DFT results

At the HSE06 level, GaMoO4F (space group P4/nmm) shows a computed smallest direct gap of 4.583 eV.
At the HSE06 level, a (11-20) slab of Sn2GeSe3 (space group P3m1) (6.2 Å slab) shows a computed smallest direct gap of 1.407 eV.
According to HISS, a (100) slab of InGaNSb (space group Pmn21) (7.6 Å slab) has a computed smallest direct gap of 1.822 eV.
According to HSE06, a (110) slab of ordered Rb0.8K0.2F (space group I4/m) (12.4 Å slab) has a computed smallest direct gap of 6.287 eV.
According to HSEsol, a (11-20)-oriented film of Cs2KI3 (around 10 Å thick, {110} surface in the parent cubic setting) has a computed smallest direct gap of 4.485 eV.
According to r2SCAN, a (101) slab of powellite (CaMoO4) (9.5 Å slab) has a computed smallest direct gap of 4.107 eV. Measurements on bulk CaMoO4 (I41/a) find a band gap of 3.87 eV (powder, optical band gap).
According to PBEsol, a (100) slab of Zn6S5Se (space group C2) (11.5 Å slab) has a computed smallest direct gap of 2.177 eV.
According to N12-SX, a (110) slab of ordered ZnSe0.5Te0.5 (space group I-42d) (6.2 Å slab) has a computed smallest direct gap of 2.721 eV. Measurements on bulk ZnSe0.5Te0.5 (alloy, F-43m) find a band gap of 2.3 eV.
At the HSE06 level, the (100) surface of AgCd2GaO4 (space group I-42m) (7.7 Å film) shows a computed smallest direct gap of 1.858 eV.
At the vdW-DF level, the (11-20) surface of CdInPSe (space group R3m) (4.2 Å film) shows a computed smallest direct gap of 2.095 eV.
At the HSE12 level, the (11-20) surface of SrZnBiH (space group P3m1) (9.0 Å film) shows a computed smallest direct gap of 2.195 eV.
According to LDA, the (111) surface of Mg2C (space group Fm-3m) (12.5 Å film) has a computed smallest direct gap of 0.965 eV.
At the MVS level, FrRb4H5 (space group Immm) shows a computed smallest direct gap of 3.332 eV.
According to HSE06, the (100) surface of Ga3N2P (space group C2) (5.1 Å film) has a computed smallest direct gap of 2.354 eV.
At the r2SCAN level, a (110) slab of Ag2CdSiS2Se2 (space group Fmm2) (8.5 Å slab) shows a computed smallest direct gap of 0.707 eV.
According to PBEsol, the (001) surface of K2TeSe3 (space group P21/c) (18.8 Å film) has a computed smallest direct gap of 1.755 eV.
At the HISS level, a (010) slab of ordered Cd0.75Hg0.25Se0.25Te0.75 (space group Cm) (4.5 Å slab) shows a computed smallest direct gap of 2.752 eV.
At the PBEsol level, a (11-20) slab of ordered Rb2Se0.5Te0.5 (space group R-3m) (5.8 Å slab) shows a computed smallest direct gap of 1.726 eV.
At the rSCAN level, a 2D slab of AlB3N2P2 (space group Cm) (layer number N = 1) shows a computed smallest direct gap of 2.625 eV.
At the mTASK level, ordered InP0.8Sb0.2 (space group Imm2) shows a computed smallest direct gap of 0.947 eV.
At the HSE06 level, a (100) slab of KAuCl2 (space group C2/m) (4.1 Å slab) shows a computed smallest direct gap of 5.417 eV.
At the WC level, the (11-20) surface of TlBr (space group P63/mmc) (11.2 Å film) shows a computed smallest direct gap of 2.266 eV. Experimentally, bulk TlBr (Pm-3m) has a smallest direct gap of 3.05 eV (optical).
At the HSE06 level, the (100) surface of RbSr2BiO5 (space group Immm) (4.2 Å film) shows a computed smallest direct gap of 3.021 eV.
According to HISS+SOC, a (010) slab of ordered InP0.5Sb0.5 (space group Cm) (10.9 Å slab) has a computed smallest direct gap of 1.624 eV.